Computed values

PBEsol+SOC run on tetragonal CoNiAl2 (space group P4/mmm, tetragonal) finished: DOS within ~0.2 eV of E_F = 0.548 states/eV per atom
PET-MAD-S 1.6 (machine-learned potential) run on cubic BaCuAlH6 (space group F-43m, cubic) finished: cell volume per atom = 11.7 A^3/atom
PET-OMat-S+D3(BJ) (machine-learned potential) run on orthorhombic IF5 (space group Cmc21, orthorhombic), (001) biaxial strain, ε = +3% finished: cell volume per atom = 17.7 A^3/atom; vs experimental value: unstrained IF5 (C2/c): volume 15.91 Å³/atom (diffraction)
RPA@r2SCAN run on rhombohedral Ta2CoNiSi2 (space group R-3m, rhombohedral) finished: formation energy from the elements = 0.01 eV atom⁻¹
r2SCAN+rVV10 run on monoclinic CrSeBr (space group C2/m, monoclinic), 120° spin spiral finished: maximum site-projected spin moment = 2.828 μB, magnetic energy difference ΔE vs. the FM-start calculation = 71.83 meV per Cr atom
r2SCAN+SOC run on tetragonal Zr4PtIn2Ga (space group I4mm, tetragonal) (remark: doubtful: it includes the strain energy of another functional's geometry) finished: formation energy from the elements = -0.60 eV atom⁻¹
r2SCAN meta-GGA run on monoclinic Cu2B2S3Se (space group Pc, monoclinic), under uniaxial strain of +1.5% in the [100] direction finished: distance from S to its farthest first-shell neighbor = 1.979 Å, mean ε_trans = -0.374 %
GGA-PBEsol run on orthorhombic In2SnS4 (space group Cmcm, orthorhombic) finished: formation energy from the elements = -0.54 eV atom⁻¹